First-principles data

DFT (r2SCAN) predicts that monoclinic P1 Sb3 Ti1 (space group #6) has a V/N of 24.1 Å3/atom.
DFT (r2SCAN) gives Ca2Co3Cd (space group R-3m) (spins up-up-down) a magnetic moment per atom of 0.10 μB/atom.
DFT-LDA gives BaPt3Cu2 (space group P6/mmm) (+2.4% uniaxial strain along [0001]) a density of electronic states g(E) within roughly 0.2 eV on either side of the Fermi level of 0.432 states/eV per atom, a strain energy of 5.554 meV atom⁻¹ and a σ (uniaxial, tension positive) of 4.723 GPa.
DFT (PBEsol) predicts that tetragonal Co1 Pd2 Zn1 (space group #99) (biaxially strained by +0.75% in the (001) plane) has a V/N of 13.2 Å3/atom.
MACE-MPA-0 (machine-learned potential) gives tetragonal O1 Sc2 Y2 (space group #123) (under 8 GPa pressure) a V/N of 20.1 Å3/atom.
AM05 gives rhombohedral Al1 O6 Sc1 Zn3 (space group #160) (biaxially strained by -2.25% in the (11-20) plane) a calculated energy band gap of 2.32 eV.
DFT (PBEsol) gives LaZn2 (space group Imma) (+0.75% biaxial strain in the (010) plane) a maximum distance from Zn to its first-shell neighbors of 2.753 Å and a strain perpendicular to the (010) plane of -0.665 %.
HSE06+D3 predicts that WCl6 (space group R-3) has a V/N of 28.3 Å3/atom. In the lab, it shows a volume of 25.50 Å³/atom (diffraction).
DFT (PBEsol) gives tetragonal Rh8 V1 (space group #139) (under 3 GPa pressure) a density of electronic states g(E) within roughly 0.2 eV on either side of the Fermi level of 1.068 states/eV per atom.
hybrid DFT (HSE06) predicts that a freestanding sheet of S2 Zr1 has a calculated energy band gap of 2.08 eV.
MACE-MPA-0 (machine-learned potential) gives trigonal Cu7 Si2 (space group #164) (under 6 GPa pressure) a V/N of 11.6 Å3/atom.
DFT (PBEsol) predicts that cubic Fe1 Ni3 S4 (space group #215) has an incompressibility of 55 GPa.
r2SCAN+D3(BJ) predicts that monoclinic C2H3AgClN (space group #11) (under 0.5 GPa pressure) has an electron effective mass m* of 1.79 mₑ.
r2SCAN+rVV10 gives Mn3AlB4 (space group Pmmm) (+2% biaxial strain in the (001) plane, other dimensions held) a calculated energy band gap of 0.00 eV.
HISS gives rhombohedral O3 Sr1 Ti1 (space group #167) (remark: doubtful) a calculated energy band gap of 4.13 eV. As measured, O3 Sr1 Ti1 (perovskite, Pm-3m) has a band gap of 3.26 eV.
hybrid DFT (HSE06) predicts that monoclinic Br2 Co1 H4 O2 (space group #12) has a largest atomic spin magnetic moment of 2.675 μB.
DFT (r2SCAN) predicts that Ba5Ga5Sn (space group P-6m2) has a V/N of 31.3 Å3/atom.
DFT (r2SCAN) predicts that orthorhombic N1 Ni2 (space group #60) (keeping the Mn2N lattice) has a density of electronic states g(E) within roughly 0.4 eV on either side of the Fermi level of 0.926 states/eV per atom.
rVV10 predicts that C28H22O2S4 (space group P21/c) (at 1 GPa) (remark: doubtful: two programs disagree under rVV10) has an electron effective mass m* of 2.23 mₑ.
mBEEF gives tetragonal As2 Pt4 Sb2 Zr3 (space group #121) (remark: doubtful: it includes the strain energy of another functional's geometry) a formation energy per atom of -1.03 eV per atom.
BLYP gives trigonal Ca1 O6 P1 Pd1 (space group #149) a V/N of 12.1 Å3/atom.
r2SCAN+D3(BJ) predicts that BaBiF6 (space group C2/m) has a mass density of 5.950 g/cm3, an average nearest-neighbor distance of 2.220 Å, an a of 6.742 Å, a cell parameter along the b axis of 7.618 Å, a length of lattice vector c of 5.087 Å and a β (conventional cell) of 100.5 degrees.
DFT (r2SCAN) gives monoclinic Mn1 Na2 O4 Sn1 (space group #10) (nonmagnetic calculation) (remark: doubtful) a calculated energy band gap of 0.00 eV.
OFR2 predicts that monoclinic Au2 Rb2 S5 Se1 (space group #5) has a calculated energy band gap of 1.74 eV.
hybrid DFT (HSE06) predicts that tetragonal Cu5 O4 P1 Te1 (space group #129) has a mass density of 6.013 g/cm3, an average nearest-neighbor distance of 1.911 Å, an a of 6.657 Å, a length of lattice vector c of 6.734 Å and a first-shell ⟨d⟩ at the Cu site of 2.198 Å.
r2SCAN-L predicts that tetragonal O3 Pb1 Sr1 (space group #140) has an electron effective mass m* of 0.24 mₑ.
hybrid DFT (HSE06) predicts that orthorhombic F2 Se2 W1 (space group #63) has a calculated direct gap Eg,dir of 1.481 eV.
DFT (PBEsol) predicts that Sr4MgZn3 (space group Cmmm) has a density of electronic states g(E) within roughly 0.4 eV on either side of the Fermi level of 0.740 states/eV per atom and a total-energy difference E − E(ordered P4/mmm) of -12.21 meV atom⁻¹.
MS-PBEl predicts that tetragonal Ba1 Co1 Ga6 (space group #123) has a density of electronic states g(E) within roughly 0.2 eV on either side of the Fermi level of 0.443 states/eV per atom.
SevenNet-l3i5 (machine-learned potential) predicts that orthorhombic Co4 Ge4 Ta3 (space group #71) has a formation energy per atom of -0.33 eV per atom.
DFT (PBEsol) gives trigonal Al2 As1 In4 P5 (space group #156) a calculated energy band gap of 0.70 eV.
DFT (PBEsol) predicts that tetragonal C2 Co1 Ni4 Rh1 Zn2 (space group #139) has a lowest zone-center optical phonon frequency (negative if imaginary) of -51.05 cm-1.